The (10-10) surface of Nb₂CN in P-3m1, #164 (7.8 Å film) was studied in LDA (VWN), where its density of states within about 0.2 eV of the Fermi level equals 0.486 states/eV per atom.
Within GGA-PBEsol, N-site S (site 3 of 3) in Ti₃Nb₂N₅ in C2/m, #12 (1 in 15) is found to have a lattice constant a of 10.21 Å, a lattice constant b of 3.049 Å, a lattice constant c of 7.477 Å, a mean distance from the doped site to its 6 nearest neighbours of 2.382 Å and a change in volume per atom of 3.653 %.
WVS₄ in P-6m2, #187 was studied in HSE, where its largest spin moment on one atom equals 0.987 μB.
In2Al3P5 in Imm2 was studied in PBE+D3 (remark: doubtful: it includes the strain energy of another functional's geometry), where its formation energy equals -0.47 eV per atom.
Within GGA-PBE, Be₃CdS₂Te₂ in R3m, #160 is found to have a lattice constant a of 3.918 Å, a lattice constant c of 38.64 Å, a density of 4.449 g/cm³, a mean distance to the nearest neighbour of 2.323 Å and a shortest distance between two atoms of 2.076 Å.
The (001) surface of tetragonal LaC2 in I4/mmm (13.1 Å film) was studied in GGA-PBEsol, where its mean distance to the nearest neighbour equals 1.710 Å, its distance between the film's outermost nuclei equals 11.01 Å and its shortest distance between two atoms equals 1.288 Å.
When SiSe2 (Ibam) is measured, a = 6.003 Å (quoted from Pearson's Handbook, on the paper's own axes). Within rev-vdW-DF2, orthorhombic SiSe2 in Ibam (under +1.5% of biaxial strain in the (100) plane) is found to have a lattice constant a of 5.921 Å, a lattice constant b of 9.564 Å and a lattice constant c of 5.985 Å.
Within PET-OMAD-S+D3(BJ) (machine-learned potential), Pd4Te3SeS4 in P1 (remark: doubtful: it relaxed to a cell whose proportions differ from the given one's by over 8%) is found to have a volume of 20.5 Å³ per atom.
Within GGA-PBE, the (0001) surface of Ni₂O₃ in R-3c, #167 (4.4 Å film) is found to have a mean distance to the nearest neighbour of 1.834 Å, a distance between the film's outermost nuclei of 2.984 Å and a shortest distance between two atoms of 1.819 Å.
Within WC, a neutral Si self-interstitial in CoNi₃Si₈ in Cmmm, #65 (24-atom cell, from the pure elements) (remark: doubtful: it includes the strain energy of another functional's geometry) is found to have a formation energy of 4.45 eV.
C-site P in Ti₃C₂F in P-4m2, #115 (1 in 8) was studied in GGA-PBEsol, where its substitution energy equals -0.62 eV.
The (001) surface of C54 TiSi₂ (4.2 Å film) was studied in GGA-PBEsol, where its surface energy equals 2.07 J/m².